DFT results

[DFT (r2SCAN)] Ti₄C₂AsTe (#187): absorption cross section per unit volume of a small sphere in water from 400 to 700 nm = 14 μm²/μm³, absorption cross section per unit volume of a small sphere in water from 700 to 1350 nm = 6.6 μm²/μm³
[DFT (r2SCAN)] Ag₂Zn₂Al (#15): V/N = 15.6 Å3/atom
[DFT (r2SCAN)] MgZrCoRh (#216): incompressibility = 131 GPa
[DFT (r2SCAN)] TiCrIr₂B₂ (#189): incompressibility = 268 GPa
[DFT (r2SCAN)] La₃Pd₄Ge₂ (#12): absorption cross section per unit volume of a small sphere in water from 400 to 700 nm = 21 μm²/μm³, absorption cross section per unit volume of a small sphere in water from 700 to 1350 nm = 5.7 μm²/μm³
[DFT (r2SCAN)] K₂Hg₂TeO₆ (#12): distance between the nearest tellurium and oxygen atoms = 1.95 Å, distance between the nearest mercury and oxygen atoms = 2.33 Å, distance between the nearest potassium and oxygen atoms = 2.72 Å
[DFT (r2SCAN)] KYbO2 (P63/mmc): net magnetization = 0.19 T; vs observed: KYbO2 (R-3m): saturation moment per atom = 0.3675 μB (powder, 0.54 K, pulsed-field magnetization)
[hybrid DFT (HSE06)] BaCdBe₂Cl₈ (#148): calculated direct gap Eg^dir = 5.62 eV, calculated fundamental gap including spin–orbit effects = 5.62 eV
[DFT (r2SCAN)] Ta₄AlP (#124): modulus of the aluminum nuclear quadrupole coupling e²Qq/h = 4.92 MHz, highest-frequency Al NQR line = 1.48 MHz, P-site Vzz = 6.57 ×10²¹ V/m², EFG asymmetry (P) = 0.00
[DFT (r2SCAN)] Mg₄Ag₅In (#123): real dielectric function ε1(633 nm) = -18, imaginary part of the relative permittivity at 633 nm = 22
[r2SCAN shifted to the HSE06 gap] NaO₃ (#44): refractive index n (λ → ∞) = 1.60, ε∞ = 2.55, RI at 589 nm = 1.65, Δn(λ → ∞) = 0.470, birefringence Δn at 589 nm = 0.538, V-number = 12
[r2SCAN shifted to the HSE06 gap] double perovskite Ba₂MgTeO₆: direct absorption edge (α = 10 μm⁻¹) = 5.76 eV, direct optical absorption coefficient α at λ = 589 nm = 0.00 per μm, limiting efficiency of a 0.5-micrometre-thick solar cell based on the direct absorption spectrum = 0.0 %